Calculated properties

With MACE-MPA-0 (machine-learned potential), we obtain for CdFe$_{2}$O$_{4}$ (space group I4$_{1}$/amd) (ε$_{biax}$ = -1% in the (001) plane) (remark: doubtful) a strain energy E$_{s}$ of 1.197 meV atom⁻¹ and a mean biaxial stress (tension positive) of -1.524 GPa.
Calculations on NaSi (space group C2/c) (ε$_{biax}$ = +1.6% in the (001) plane) with SevenNet-l3i5+D3(BJ) (machine-learned potential) yield an atomic volume of 22 Å^3/atom. In experiments on unstrained NaSi (C2/c), the volume is 24.23 Å³/atom (293 K, diffraction).
With DFT (PBE), we obtain for NiAg$_{2}$Al$_{5}$ (space group Pmm2) an average DOS within approximately ±0.2 eV of the Fermi level of 0.358 states/eV per atom.
With DFT (PBEsol), we obtain for cubic LiI a theoretical smallest direct gap of 4.350 eV. Experiment gives it a band gap of 6.4 eV.
With DFT (PBEsol), we obtain for Li$_{2}$SbNbS$_{6}$ (space group R$\bar{3}$) an enthalpy of formation of -0.6 eV per atom.
With PBE+rVV10L, we obtain for beta-In$_{2}$Se$_{3}$ (space group R$\bar{3}$m) an average DOS within approximately ±0.2 eV of the Fermi level of 0.069 states/eV per atom.
With DFT (LDA), we obtain for B$_{2}$NP (space group P$\bar{6}$m2) (remark: doubtful) an arithmetic mean of the Voigt and Reuss shear moduli of 50.18 GPa, a Young's modulus (Voigt–Reuss–Hill average) of 128.0 GPa, a stiffness matrix element C11 of 480.4 GPa, a stiffness matrix element C12 of 222.9 GPa, a stiffness matrix element C13 of 1.23 GPa and a stiffness matrix element C33 of 32.18 GPa.
With DFT (r2SCAN), we obtain for GeSb (space group Fm-3m) (remark: doubtful) a N(E$_{F}$) of 0.456 states/eV per atom.
With DFT (PBE), we obtain for ZrTi$_{3}$O$_{8}$ (space group Cmmm) (ε$_{biax}$ = -2.4% in the (010) plane) a lattice parameter a of 6.470 Å, a lattice parameter b of 6.741 Å, a c-axis lattice parameter of 5.955 Å, a ρ$_{calc}$ of 4.640 g cm⁻³, a mean distance to the closest neighbouring atom of 1.945 Å and a shortest Zr–neighbor distance in the first coordination shell of 2.047 Å.
Calculations on MnCoF$_{4}$ (space group Cmmm) ([100] axis strained uniaxially by +1.6%) with DFT (PBEsol) yield a N(E$_{F}$) of 0.284 states/eV per atom, a degree of spin polarisation around E$_{F}$ of 100 %, a max. atomic spin moment m$_{s}$ of 4.482 μ_B, a strain energy E$_{s}$ of 0.885 meV atom⁻¹ and a σ (uniaxial, tension positive) of 2.143 GPa.
Calculations on M'-YTaO$_{4}$ (space group P2/c) (external pressure of 2.5 GPa) with BLYP yield a m$_{e}$* of 1.87 m0.
With DFT (PBE), we obtain for K4Cd2CS2 (space group P4/mmm) (at 1.5 GPa) an average DOS within approximately ±0.2 eV of the Fermi level of 0.479 states/eV per atom.
With mBJ, we obtain for AlBNP (space group P$\bar{6}$m2) (at the lattice parameters of GaBNP) a hole effective mass m$_{h}$* harmonically averaged over directions of 0.348 m0.
With PBE+D3(BJ)+U, we obtain for MgZnO$_{2}$ (space group Pmc2$_{1}$) ([100] axis strained uniaxially by -2%) a theoretical smallest direct gap of 2.680 eV. As measured, MgZnO2 (alloy, P63mc) has a band gap of 4.5 eV (film).
Calculations on LiBi (space group P4/mmm) with DFT (r2SCAN) yield an average DOS within approximately ±0.2 eV of the Fermi level of 0.314 states/eV per atom, a mean Fermi velocity ⟨v$_{F}$⟩ of 13.40 10⁵ m/s, an arithmetic mean of the Voigt and Reuss shear moduli of 14.13 GPa, a Young's modulus (Voigt–Reuss–Hill average) of 37.72 GPa, a stiffness matrix element C11 of 106.9 GPa and a stiffness matrix element C12 of 6.87 GPa.
With DFT (PBE), we obtain for CaCu5-type LaNi5 (space group P6/mmm) a magnetic moment per atom of 0.2 μ_B/atom.
Calculations on LiTaTeO$_{6}$ (space group Imma) with r2SCAN+D3(BJ)-ATM yield an atomic volume of 15 Å^3/atom.
With PW91, we obtain for Co$_{2}$HfSi$_{2}$ (space group I4/mmm) an average DOS within approximately ±0.2 eV of the Fermi level of 0.506 states/eV per atom.
Calculations on BaSrZr2O6 (space group P4/mmm) (-4.5% biaxial strain in the (001) plane, other dimensions held) with DFT (LDA) (remark: doubtful) yield a hole effective mass m$_{h}$* harmonically averaged over directions of 0.587 m0.
Calculations on antiperovskite MgCo3C (space group Pm-3m) with SCAN (remark: doubtful: it includes the strain energy of another functional's geometry) yield an enthalpy of formation of 0.0 eV per atom.
With vdW-DF2, we obtain for In$_{7}$AlP$_{3}$Sb$_{5}$ (space group P3m1) (ε$_{biax}$ = +1.6% in the (0001) plane) a strain energy E$_{s}$ of 3.996 meV atom⁻¹ and a mean biaxial stress (tension positive) of 1.077 GPa.
Calculations on Be$_{2}$ZnF$_{6}$ (space group C222) (ε$_{biax}$ = +0.8% in the (001) plane) with DFT (PBEsol) yield a hole effective mass m$_{h}$* harmonically averaged over directions of 3.728 m0, a strain energy E$_{s}$ of 0.225 meV atom⁻¹ and a mean biaxial stress (tension positive) of 0.373 GPa.
Calculations on AlPO$_{4}$ (space group I$\bar{4}$) (ε$_{biax}$ = +2% in the (001) plane) with DFT (r2SCAN) yield a static dielectric constant ε$_{0}$ of 4. Experiment gives unstrained AlPO4 (phase not stated) a static permittivity of 3 (microwave dielectric ceramic).
With r2SCANh, we obtain for Ta3VO10 (space group Pm) a theoretical E$_{g}$ of 2.6 eV.